Q: What does PW91 give for RuCo (R-3m, no. 166) (remark: not the ground state)?
A: The near-Fermi-level density of states (DOS, window half-width ≈ 0.2 eV) is 1.358 states/eV per atom, the average v_F is 4.116 10⁵ m/s, the spin polarisation near the Fermi level is -5.89 % and the maximum local spin moment is 0.898 μB.

Q: What does GGA-PBEsol give for LaCu2 (P6/mmm)?
A: The formation energy is -0.17 eV atom⁻¹.

Q: What does GGA-PBE give for MnFePtNi (Pmmm, no. 47) ([100], [010] shear strain component = +2.25%)?
A: The near-Fermi-level density of states (DOS, window half-width ≈ 0.4 eV) is 0.878 states/eV per atom and the maximum local spin moment is 3.098 μB.

Q: What does GGA-PBEsol give for MgCu2 (Fd-3m, no. 227) (-0.75% (111) biaxial strain)?
A: The near-Fermi-level density of states (DOS, window half-width ≈ 0.2 eV) is 0.406 states/eV per atom, the strain-induced change in total energy is 1.086 meV/atom and the half-trace of the in-plane stress tensor (compression negative) is -1.537 GPa.

Task: estimate the rev-vdW-DF2 result for CrMnP2S6 (C2, no. 5).
Answer: shortest center-to-vertex distance in the P coordination polyhedron 2.069 Å and maximum first-shell bond length around phosphorus 2.201 Å

Q: What does GGA-PBEsol give for Pd2CoNiO4 (P2/m, no. 10)?
A: The shortest center-to-vertex distance in the Pd coordination polyhedron is 1.975 Å and the maximum first-shell bond length around palladium is 1.981 Å.

Q: What does revPBE give for Mg2PdAl (F-43m, no. 216)?
A: The calculated band-gap energy is 0.00 eV.

Q: What does GGA-PBEsol give for Fe9PtPdNi (Amm2, no. 38) (-3% (100) biaxial strain)?
A: The maximum first-shell bond length around iron is 2.641 Å and the ε_zz (z normal to the (100) plane) is 4.704 %.

Task: estimate the GGA-PBEsol result for wurtzite SnC (P63mc) (+1.5% biaxial strain in the (0001) plane, other dimensions held).
Answer: calculated smallest valence-to-conduction band gap at the same k-point 0.845 eV

Task: estimate the TPSS result for K2LiVS4 (Fddd, no. 70).
Answer: m_h* (harmonic average over directions) 2.004 m_0

Q: What does CHGNet 0.3.0 (machine-learned potential) give for Hg2ZnTe3 (Imm2)?
A: The volume per atom is 34.2 Å3/atom.

Task: estimate the LDA result for Ir (Fd-3m, no. 227) (remark: without LO-TO splitting).
Answer: ω_max(Γ) 337 cm^-1

Task: estimate the GGA-PBEsol result for ordered CoGe0.25Si0.75 (R3, no. 146) (-1% (10-10) biaxial strain).
Answer: unit cell dimension c 7.635 Å, mass density 7.574 g/cc, average nearest-neighbour interatomic distance 2.301 Å, shortest center-to-vertex distance in the Ge coordination polyhedron 2.328 Å, maximum first-shell bond length around germanium 2.765 Å and ε_zz (z normal to the (10-10) plane) 0.806 %

Q: What does GFN1-xTB (tight binding) give for Ge3Si (R3m) (-0.75% biaxial strain in the (0001) plane)?
A: The volume per atom is 23.5 Å3/atom.

Task: estimate the WC result for Hf2NbTi3C6 (C2/m, no. 12) (-2.4% (001) biaxial strain).
Answer: calculated band-gap energy 0.00 eV

Q: What does GGA-PBEsol give for WSiC2 (P3m1, no. 156) ([11-20], [0001] shear strain component = +1.12%)?
A: The calculated band-gap energy is 0.00 eV.

Task: estimate the PW91 result for pyrite-type PdS2.
Answer: calculated band-gap energy 0.00 eV
In the lab, PdS2 (Pbca) shows a band gap of 0.7 eV.

Q: What does rev-vdW-DF2 give for AuBiH4 (Cmmm) (at 4 GPa)?
A: The near-Fermi-level density of states (DOS, window half-width ≈ 0.2 eV) is 0.232 states/eV per atom.

Task: estimate the LDA result for CuAl3 (Pm-3m).
Answer: volume per atom 14.2 Å3/atom

Q: What does GGA-PBE give for NbPtSe2Te2 (P2/m, no. 10)?
A: The formation energy is -0.36 eV atom⁻¹.

Q: What does PET-OMat-S (machine-learned potential) give for Co3NiCu3In (P-6m2, no. 187) (remark: without LO-TO splitting)?
A: The ω_max(Γ) is 273 cm^-1.

Task: estimate the GGA-PBEsol result for KSrCO3F (P-6m2) (+1.5% uniaxial strain along [0001]).
Answer: lowest zone-center optical phonon frequency (negative if imaginary) 68.60 cm^-1, mean high-frequency relative permittivity 2.362, long-wavelength index of refraction (isotropic average) 1.537 and signed birefringence (n_ε − n_ω) -0.122
As measured, unstrained KSrCO3F (P-6m2) has a size of the birefringence of 0.1049 (at 1064 nm, refractive indices measured at five wavelengths).

Q: What does r²SCAN give for LaPd2P2 (I4/mmm, no. 139) (+1.2% (001) biaxial strain)?
A: The volume per atom is 17.8 Å3/atom.

Task: estimate the HSEsol result for a two-dimensional structure of Sc2PCl2I.
Answer: E_vac − E_VBM 5.00 eV